When V2Mn2C3 (C2/m) is calculated with PET-OMat-S (machine-learned potential), the ΔE_f is -0.30 eV/atom. We ran vdW-DF-cx on PtRh3Al (Imm2) and found that its ΔE_f is -0.38 eV/atom. We ran AM05 on RbK₄CuSb₂ (R-3m) and found that its ΔE_f is -0.31 eV/atom. When KLiMnCl₆ (P312) is calculated with DFT (r2SCAN), the ΔE_f is -1.61 eV/atom. We ran PET-OMat-S (machine-learned potential) on TaMoCo₄ (P-3m1) and found that its ΔE_f is -0.11 eV/atom. We ran DFT (PBEsol) on Co₄ZnGaN₂ (P-6m2) and found that its ΔE_f is -0.11 eV/atom. When MgGeZnSe₃ (P3m1) is calculated with SCAN+rVV10, the ΔE_f is -0.67 eV/atom. We ran DFT (PBEsol) on CdSnSTe (R3m) and found that its ΔE_f is -0.35 eV/atom. As measured, LaMnO3 (Pnma) has a formation enthalpy of -1425 kJ/mol (298.15 K, experimental standard enthalpy). We ran DFT (r2SCAN) on cubic perovskite lanthanum manganite and found that its ΔE_f is -3.02 eV/atom. We ran DFT (PBEsol) on CaAuZn (Pnma) and found that its ΔE_f is -0.61 eV/atom. We ran MACE-MPA-0 (machine-learned potential) on InGa₂AlP₄ (I-4) and found that its ΔE_f is -0.42 eV/atom. We ran hybrid DFT (HSE06) on Ca₅Ga₄Sn (P4/mmm) and found that its ΔE_f is -0.44 eV/atom.